DFT results

Compound	Space group	Case	Functional	Remark	Result	measured
(10-10) hexagonal Al$_{2}$CO surface	P6$_{3}$mc, #186	-	band alignment in G0W0 (on r2SCAN's bands)	-	ionisation energy of the most stable surface (G₀W₀) 6.02 eV; G0W0 electron affinity of the most stable surface 2.93 eV	-
(001) monoclinic KC$_{4}$ON$_{3}$H$_{2}$ surface	P2$_{1}$/c, #14	-	band alignment in G0W0 (on r2SCAN's bands)	-	ionisation energy of the most stable surface (G₀W₀) 6.60 eV; G0W0 electron affinity of the most stable surface -0.44 eV	-
(10-10) hexagonal Al$_{4}$SnC$_{4}$ surface	P6$_{3}$mc, #186	-	band alignment in G0W0 (on r2SCAN's bands)	a learned potential puts a cut that couldn't be used 0.39 J/m² lower	ionisation energy of the most stable surface (G₀W₀) 5.34 eV; E$_{vac}$ − E$_{CBM}$ (G_0W_0) 3.72 eV	-
SrY2O4	Pnma	(001) surface	band alignment in G0W0 (on r2SCAN's bands)	-	ionisation energy of the most stable surface (G₀W₀) 6.96 eV; E$_{vac}$ − E$_{CBM}$ (G_0W_0) 0.91 eV	-
(001) tetragonal ordered Mg$_{0.5}$Hg$_{0.5}$S surface	P-4m2, #115	-	band alignment in G0W0 (on r2SCAN's bands)	-	ionisation energy of the most stable surface (G₀W₀) 7.14 eV; E$_{vac}$ − E$_{CBM}$ (G_0W_0) 4.68 eV	-
(010) monoclinic NaBi$_{5}$Ta$_{4}$O$_{18}$ surface	Cm, #8	-	band alignment in G0W0 (on r2SCAN's bands)	from the mean of two faces 2.2 eV apart	ionisation energy of the most stable surface (G₀W₀) 6.93 eV; E$_{vac}$ − E$_{CBM}$ (G_0W_0) 2.36 eV	-
(110) weberite-type Ca$_{2}$Sb$_{2}$O$_{7}$ surface	-	-	band alignment in G0W0 (on r2SCAN's bands)	-	ionisation energy of the most stable surface (G₀W₀) 8.71 eV; G0W0 electron affinity of the most stable surface 4.07 eV	-
InGa2Te3	C2/m	(20-1) surface	band alignment in G0W0 (on r2SCAN's bands)	-	ionisation energy of the most stable surface (G₀W₀) 5.74 eV; E$_{vac}$ − E$_{CBM}$ (G_0W_0) 3.93 eV	-
(100) orthorhombic Nb$_{3}$Sb$_{5}$O$_{15}$ surface	Pnc2, #30	-	band alignment in G0W0 (on r2SCAN's bands)	the crystal distorts in a learned potential	ionisation energy of the most stable surface (G₀W₀) 5.37 eV; E$_{vac}$ − E$_{CBM}$ (G_0W_0) 2.03 eV	-
AlN	F-43m	(110) surface	band alignment in G0W0 (on r2SCAN's bands)	-	ionisation energy of the most stable surface (G₀W₀) 7.68 eV; E$_{vac}$ − E$_{CBM}$ (G_0W_0) 2.33 eV	AlN (P63mc): ionisation energy 9.5 eV (air-exposed epitaxial film, unchanged after sputter and anneal, synchrotron ARUPS); AlN (phase not stated): electron affinity 1.9 eV (clean surface, approximate)
(111) triclinic Tm$_{4}$Zr$_{3}$O$_{12}$ surface	P-1, #2	-	band alignment in G0W0 (on r2SCAN's bands)	4f levels left out	ionisation energy of the most stable surface (G₀W₀) 7.98 eV; G0W0 electron affinity of the most stable surface 1.48 eV	-
(0001) trigonal WSeS surface	P-3m1, #164	-	band alignment in G0W0 (on r2SCAN's bands)	about 0.7 eV less on a face of like energy	ionisation energy of the most stable surface (G₀W₀) 5.96 eV; E$_{vac}$ − E$_{CBM}$ (G_0W_0) 4.56 eV	-
(110) cubic AlSb surface	F-43m, #216	-	band alignment in G0W0 (on r2SCAN's bands)	-	ionisation energy of the most stable surface (G₀W₀) 5.70 eV	ionisation energy 5.22 eV ((110) face)
(010) orthorhombic Pr(CN$_{2}$)F surface	Cmcm, #63	-	band alignment in G0W0 (on r2SCAN's bands)	about 1.6 eV less on a face of like energy; 4f levels left out	ionisation energy of the most stable surface (G₀W₀) 7.87 eV; G0W0 electron affinity of the most stable surface 2.73 eV	-
(100) cubic TlMgF$_{3}$ surface	Pm-3m, #221	-	band alignment in G0W0 (on r2SCAN's bands)	-	ionisation energy of the most stable surface (G₀W₀) 7.87 eV; E$_{vac}$ − E$_{CBM}$ (G_0W_0) 0.84 eV	-
(110) tetragonal CdSiP$_{2}$ surface	I-42d, #122	-	band alignment in G0W0 (on r2SCAN's bands)	-	ionisation energy of the most stable surface (G₀W₀) 6.20 eV; G0W0 electron affinity of the most stable surface 4.11 eV	-
(10-2) monoclinic Al$_{2}$Te$_{4}$O$_{11}$ surface	P2$_{1}$/c, #14	-	band alignment in G0W0 (on r2SCAN's bands)	-	ionisation energy of the most stable surface (G₀W₀) 6.94 eV; E$_{vac}$ − E$_{CBM}$ (G_0W_0) 2.14 eV	-
(11-22) hexagonal BaZn(BO$_{3}$)F surface	P-6, #174	-	band alignment in G0W0 (on r2SCAN's bands)	a learned potential puts a cut that couldn't be used 0.19 J/m² lower	ionisation energy of the most stable surface (G₀W₀) 7.77 eV; G0W0 electron affinity of the most stable surface 1.28 eV	-
(100) cubic K$_{3}$AsSe$_{3}$ surface	P2$_{1}$3, #198	-	band alignment in G0W0 (on r2SCAN's bands)	about 0.7 eV more on a face of like energy	ionisation energy of the most stable surface (G₀W₀) 5.40 eV; E$_{vac}$ − E$_{CBM}$ (G_0W_0) 1.44 eV	-
CdZn4Se4S	I-4	(312) surface	band alignment in G0W0 (on r2SCAN's bands)	-	ionisation energy of the most stable surface (G₀W₀) 6.94 eV; E$_{vac}$ − E$_{CBM}$ (G_0W_0) 4.30 eV	-
Sr2Zn3As2O2	I4/mmm	(105) surface	band alignment in G0W0 (on r2SCAN's bands)	-	ionisation energy of the most stable surface (G₀W₀) 4.60 eV; E$_{vac}$ − E$_{CBM}$ (G_0W_0) 2.89 eV	-
clinopyroxene ScNaGe2O6	-	(110) slab	band alignment in G0W0 (on r2SCAN's bands)	-	ionisation energy of the most stable surface (G₀W₀) 9.14 eV; G0W0 electron affinity of the most stable surface 2.52 eV	-
(001) tetragonal Na$_{2}$HgF$_{4}$ surface	I4$_{1}$/amd, #141	-	band alignment in G0W0 (on r2SCAN's bands)	-	ionisation energy of the most stable surface (G₀W₀) 8.81 eV; E$_{vac}$ − E$_{CBM}$ (G_0W_0) 2.99 eV	-
(100) orthorhombic Sb$_{2}$Se$_{2}$S surface	Pnma, #62	-	band alignment in G0W0 (on r2SCAN's bands)	-	ionisation energy of the most stable surface (G₀W₀) 5.92 eV; E$_{vac}$ − E$_{CBM}$ (G_0W_0) 4.50 eV	-
AgAl3As2Se2	P-4m2	(001) surface	band alignment in G0W0 (on r2SCAN's bands)	-	ionisation energy of the most stable surface (G₀W₀) 5.92 eV; E$_{vac}$ − E$_{CBM}$ (G_0W_0) 3.51 eV	-
(100) orthorhombic Y$_{4}$TiSi$_{2}$O$_{9}$F$_{6}$ surface	Cmcm, #63	-	band alignment in G0W0 (on r2SCAN's bands)	-	ionisation energy of the most stable surface (G₀W₀) 8.96 eV; G0W0 electron affinity of the most stable surface 3.26 eV	-
(001) double perovskite Sr$_{2}$YTaO$_{6}$ surface	-	-	band alignment in G0W0 (on r2SCAN's bands)	from the mean of two faces 1.4 eV apart; about 1.6 eV more on a face of like energy	ionisation energy of the most stable surface (G₀W₀) 6.48 eV; E$_{vac}$ − E$_{CBM}$ (G_0W_0) 0.31 eV	-
CdAs2	I4122	(110) surface	band alignment in G0W0 (on r2SCAN's bands)	about 0.9 eV more on a face of like energy	ionisation energy of the most stable surface (G₀W₀) 5.04 eV; E$_{vac}$ − E$_{CBM}$ (G_0W_0) 4.10 eV	-
(001) tetragonal Sr$_{2}$GaTaO$_{6}$ surface	I4/m, #87	-	band alignment in G0W0 (on r2SCAN's bands)	from the mean of two faces 2.2 eV apart; about 1.9 eV more on a face of like energy	ionisation energy of the most stable surface (G₀W₀) 6.60 eV; G0W0 electron affinity of the most stable surface 0.24 eV	-
(100) tetragonal RaSr$_{3}$Ti$_{4}$O$_{12}$ surface	I4mm, #107	-	band alignment in G0W0 (on r2SCAN's bands)	from the mean of two faces 3.1 eV apart	ionisation energy of the most stable surface (G₀W₀) 5.87 eV; E$_{vac}$ − E$_{CBM}$ (G_0W_0) 2.26 eV	-
(001) tetragonal KLaZrO$_{4}$ surface	P4/nmm, #129	-	band alignment in G0W0 (on r2SCAN's bands)	-	ionisation energy of the most stable surface (G₀W₀) 5.39 eV; E$_{vac}$ − E$_{CBM}$ (G_0W_0) -0.71 eV	-
(110) tetragonal Ga$_{2}$SiTe surface	I-42d, #122	-	band alignment in G0W0 (on r2SCAN's bands)	-	ionisation energy of the most stable surface (G₀W₀) 5.52 eV; G0W0 electron affinity of the most stable surface 3.96 eV	-